Simulation summary

| formula | symmetry | system | lab value | functional | remark | result |
|---|---|---|---|---|---|---|
| cubic Nb3Sb | Pm-3n, no. 223 | uniaxial strain ∥ [110]: +2% | - | DFT-PBE | - | energy relative to the unstrained structure 4.581 meV per atom; applied uniaxial stress (σ > 0 for tension) 3.943 GPa |
| monoclinic ZrHf3S8 | C2/m, no. 12 | uniaxial strain ∥ [001]: +1% | - | PBE+D3(BJ) | - | cell length a 23.81 Å; lattice constant b 3.602 Å; c 6.308 Å; ρ 5.625 g cm⁻³; average nearest-neighbor distance ⟨d_NN⟩ 2.539 Å; shortest Hf nearest-neighbour distance 2.536 Å |
| trigonal Si6GeC5 | P31m, no. 157 | - | - | DFT-r2SCAN | - | theoretical E_g (direct) 1.864 eV |
| wurtzite HgTe | P63mc | at 0.5 GPa | HgTe (F-43m) at ambient pressure: volume 34.01 Å³/atom (diffraction) | DFT-PBEsol | - | atomic volume 34.2 Å³/atom |
| trigonal ZrSSe | P3m1, no. 156 | - | - | HSE06@PBE | - | theoretical E_g (direct) 2.279 eV |
| trigonal Mo2WZrN4 | P-3m1, no. 164 | - | - | DFT-PBEsol | - | formation energy per atom -0.78 eV atom⁻¹ |
| weberite-type AlCoAg2F7 | - | - | - | PBE+U | - | total magnetic moment per atom 0.00 μB per atom |
| orthorhombic In3Au | Immm, no. 71 | at the lattice parameters of CuIn3 | - | DFT-PBEsol | doubtful | ⟨v_F⟩ 10.95 10⁵ m/s |
| trigonal BaSb2O6 | P-31m, no. 162 | biaxial ε_∥ = +2.4%, (0001) plane | - | PBE0 | - | theoretical band gap 4.68 eV |
| trigonal Zn3MgO4 | P3m1, no. 156 | biaxial ε_∥ = -0.8%, (0001) plane | Zn3MgO4 (alloy, P63mc): band gap 3.83 eV (film, optical absorption) | DFT-PBEsol | - | theoretical band gap 1.10 eV |
| orthorhombic Ga3In2P4As | Imm2, no. 44 | biaxial ε_∥ = +1.6%, (010) plane | - | DFT-PBE | - | longest center-to-vertex distance in the In coordination polyhedron 2.582 Å; strain perpendicular to the (010) plane -0.836 % |
| monoclinic AlB5N3As3 | C2, no. 5 | at the lattice parameters of AlB5N3P3 | - | HSE06@PBE | - | theoretical E_g (direct) 2.107 eV |
| tetragonal LiKSe | P4/nmm, no. 129 | uniaxially strained by +1.6% along [100], zero transverse strain | - | DFT-HSE06 | - | theoretical E_g (direct) 3.579 eV |
| cubic PtVSi | F-43m, no. 216 | - | - | DFT-r2SCAN | - | formation energy per atom -0.54 eV atom⁻¹ |
| monoclinic GeSi5 | Cm, no. 8 | biaxial ε_∥ = +2.4%, (001) plane | - | mBJ | - | theoretical band gap 1.03 eV |
| cubic WTi | Pm-3m, no. 221 | - | - | MACE-MPA-0 (machine-learned potential) | - | formation energy per atom 0.09 eV atom⁻¹ |
| alpha-Sn | - | - | C11 69 GPa (inelastic neutron scattering), C12 29.3 GPa (gray tin, 300 K), C44 36.2 GPa (inelastic neutron scattering); Sn (I41/amd): shear modulus 20 GPa, Young's modulus 55 GPa (298 K), Poisson's ratio 0.36 | DFT-PBEsol | - | Hill-averaged shear modulus G_H 22.01 GPa; Young's modulus E in the Hill approximation 56.32 GPa; elastic stiffness coefficient c11 63.29 GPa; elastic stiffness coefficient c12 32.14 GPa; elastic stiffness coefficient c44 27.75 GPa; Voigt-Reuss-Hill Poisson ratio ν_VRH 0.279 |
| Cd2PI | R3m | -1.5% biaxial strain in the (0001) plane, other dimensions held | - | PET-OMat-S+D3(BJ) (machine-learned potential) | - | energy relative to the unstrained structure 4.600 meV per atom; half-trace of the in-plane stress tensor (compression negative) -1.618 GPa |
| trigonal Au2InSb3 | P3m1, no. 156 | - | - | rev-vdW-DF2 | - | mean density of states in a window of roughly ±0.4 eV centred on E_F 0.415 states/eV per atom |
| orthorhombic HfSi | Pnma, no. 62 | at the lattice parameters of TiSi | - | DFT-PBE | - | mean density of states in a window of roughly ±0.4 eV centred on E_F 0.234 states/eV per atom |
| orthorhombic B4NPAs2 | Pmm2, no. 25 | - | - | PBE+D3(BJ) | - | cell length a 3.126 Å; lattice constant b 6.916 Å; c 5.461 Å; ρ 3.349 g cm⁻³; average nearest-neighbor distance ⟨d_NN⟩ 1.727 Å |
| monoclinic InScY6N8 | C2/m, no. 12 | - | - | r2SCAN+rVV10 | - | theoretical E_g (direct) 1.111 eV |
| NbMo2CrN4 | P2/m | +3% biaxial strain in the (100) plane, other dimensions held | - | DFT-PBE | doubtful | average nearest-neighbor distance ⟨d_NN⟩ 2.176 Å; shortest Cr nearest-neighbour distance 2.157 Å; longest center-to-vertex distance in the Cr coordination polyhedron 2.158 Å |
| MgAg | Pm-3m | on the lattice of YAg | - | optB88-vdW | - | mean density of states in a window of roughly ±0.2 eV centred on E_F 0.330 states/eV per atom; ⟨v_F⟩ 13.28 10⁵ m/s |
| hexagonal TaTiN2 | P-6m2, no. 187 | at 2 gigapascals | - | LAK | - | theoretical band gap 0.00 eV |
| Rh5Ni | P-6m2 | - | - | PET-OMat-S (machine-learned potential) | without LO-TO splitting | highest phonon wavenumber at q = 0 (without LO–TO splitting) 252 cm-1 |
| BiSbSeTe2 | - | ultrathin sheet, uniaxial strain ε_xx = -1.5%, x ∥ shortest lattice vector | - | PET-OMat-S (machine-learned potential) | - | energy relative to the unstrained structure 1.113 meV per atom; uniaxial stress as force per unit width (positive for tension) -0.765 N/m |
| HfSn2PtSe8 | C2/m | - | - | WC | - | atomic volume 25.8 Å³/atom |
| LaCo2As2 | I4/mmm | on the lattice of LaCo2P2 | LaCo2As2 (I4/mmm): net moment 0.176 μB/atom (with 1.98 Co atoms per formula unit, at 10 K, from the magnetisation in a field, on a polycrystal) | DFT-PBE | - | total magnetic moment per atom 0.12 μB per atom |
| monoclinic TiZr5N6 | C2/m, no. 12 | uniaxial strain ∥ [001]: +3% | - | DFT-PBEsol | - | cell length a 9.987 Å; lattice constant b 4.498 Å; c 6.564 Å; ρ 7.010 g cm⁻³; average nearest-neighbor distance ⟨d_NN⟩ 2.239 Å; shortest N nearest-neighbour distance 2.227 Å |
| rhombohedral GaInSSe | R3m, no. 160 | biaxial ε_∥ = +1.6%, (0001) plane | - | GW (G₀W₀@PBE) | - | theoretical E_g (direct) 1.153 eV |
| monoclinic NbTaC2 | Cm, no. 8 | uniaxial strain ∥ [001]: +1% | - | DFT-PBEsol | - | atomic volume 11.0 Å³/atom |